{"formula": "NbC (niobium carbide)", "sg": "F4̄3m", "case": "(110)-oriented surface, 3.4 Å film", "expt.": "NbC (Fm-3m): work function 3.8 eV", "xc": "PBE", "work function [eV]": 4.22}
{"formula": "Ti4CN3", "sg": "R-3m", "case": "neutral Ti vacancy (next to 3 C and 3 N), 32-atom cell, from the pure elements", "xc": "r²SCAN", "remark": "doubtful: it includes the strain energy of another functional's geometry", "formation energy [eV]": 5.29}
{"formula": "(110)-oriented 3C-aluminum nitride surface", "case": "6.2 Å film", "xc": "PBE+D3(BJ)", "remark": "doubtful: it includes the strain energy of another functional's geometry", "surface energy [J/m2]": 2.67}
{"formula": "GeSi₅N₈", "sg": "Pm", "xc": "HSE06@PBE", "computed widest gap near the Fermi level [eV]": 5.599, "computed gap between filled and empty levels [eV]": 5.599}
{"formula": "In₂SeS", "sg": "P3̄m1", "xc": "HSE06", "computed band gap [eV]": 1.40}
{"formula": "NbMoSSe₃", "sg": "P3m1", "case": "Fe-on-Mo substitution (next to 6 Se), 1 in 6", "xc": "MACE-MPA-0 (machine-learned potential)", "remark": "doubtful: it includes the strain energy of another functional's geometry", "substitution energy [eV]": 1.84}
{"formula": "Ge₃H", "case": "freestanding sheet, with Br for the outermost H", "xc": "PBEsol", "electron affinity [eV]": 5.20}
{"formula": "(010)-oriented MgFeF₄ surface", "sg": "Cmmm", "case": "10.2 Å film", "xc": "WC", "remark": "doubtful: it includes the strain energy of another functional's geometry", "surface energy [J/m2]": 0.84}
{"formula": "(100)-oriented orthorhombic nickel germanide surface", "case": "8.0 Å film", "xc": "PBEsol", "work function [eV]": 4.71}
{"formula": "(100)-oriented WMoSi₄ surface", "sg": "C2/m", "case": "3.9 Å film", "xc": "PBEsol", "remark": "doubtful: it includes the strain energy of another functional's geometry", "surface energy [J/m2]": 2.67}
{"formula": "(112̄0)-oriented MgZn₃S₄ surface", "sg": "P3m1", "case": "9.6 Å film", "expt.": "Zn0.75Mg0.25S (alloy, P63mc): band gap 3.95 eV (film, 300 K, optical transmission)", "xc": "PBEsol", "computed smallest direct gap [eV]": 2.711}
{"formula": "Ni", "sg": "Fm-3m", "expt.": "volume 10.94 Å³/atom (diffraction)", "xc": "PBEsol", "volume [Å³/atom]": 10.4}
{"formula": "(112̄0)-oriented CuPt-ordered Ga₂PAs surface", "case": "8.0 Å film", "xc": "PBE+D3", "remark": "doubtful: it includes the strain energy of another functional's geometry", "surface energy [J/m2]": 0.82}
{"formula": "SrAg2As2", "sg": "P4/nmm", "case": "(100) surface, 8.8 Å film", "xc": "LDA", "density of states within about 0.2 eV of the Fermi level [states/eV per atom]": 0.440}
{"formula": "(112̄0)-oriented Mg₂Cd₂Se₃Te surface", "sg": "P3m1", "case": "6.6 Å film", "xc": "RPBE", "ionization potential [eV]": 5.72}
{"formula": "CdInAlO₄", "sg": "R3m", "case": "Ga-on-Al substitution, 1 in 4", "xc": "PBE", "lattice constant a [Å]": 3.379, "lattice constant c [Å]": 27.30, "mean distance from the doped site to its 5 nearest neighbours [Å]": 1.989, "change in volume per atom [%]": 1.172}
{"formula": "InGaSe₃", "sg": "R3m", "case": "freestanding sheet, 3 layers", "xc": "PBE+D3(BJ)", "cleavage energy [J/m2]": 0.45}
{"formula": "(010)-oriented Cd₃SSeTe surface", "sg": "Imm2", "case": "6.6 Å film", "xc": "PBEsol", "ionization potential [eV]": 5.41}
{"formula": "hcp Zn", "sg": "P63/mmc", "case": "(0001) surface, 16.8 Å film", "xc": "PBEsol", "remark": "doubtful", "density of states within about 0.2 eV of the Fermi level [states/eV per atom]": 0.197}
{"formula": "Ni3Sn", "sg": "P63/mmc", "case": "neutral Sn vacancy, 24-atom cell", "xc": "PBE", "density of states within about 0.4 eV of the Fermi level [states/eV per atom]": 1.022, "spin polarisation near the Fermi level [%]": -10.37, "net spin moment of the cell [μB]": 1.302, "largest spin moment on one atom [μB]": 0.100}
{"formula": "LaMnSi2", "sg": "Cmcm", "expt.": "a = 4.191, b = 17.68, c = 4.073 Å (powder X-ray diffraction, on the paper's own axes)", "xc": "PBEsol", "lattice constant a [Å]": 4.107, "lattice constant b [Å]": 17.52, "lattice constant c [Å]": 3.992}
{"formula": "Hg₂SSe", "sg": "P3m1", "case": "I-on-Se substitution, 1 in 9", "xc": "PBE", "remark": "doubtful: it includes the strain energy of another functional's geometry", "substitution energy [eV]": -0.07}
{"formula": "VAl₃O₆", "sg": "R3", "xc": "PBEsol+U", "largest spin moment on one atom [μB]": 1.883}
{"formula": "CaYAgGe", "sg": "C2/m", "xc": "MACE-MPA-0 (machine-learned potential)", "shear modulus (Hill average) [GPa]": 23.50, "Young's modulus (Hill average) [GPa]": 61.32}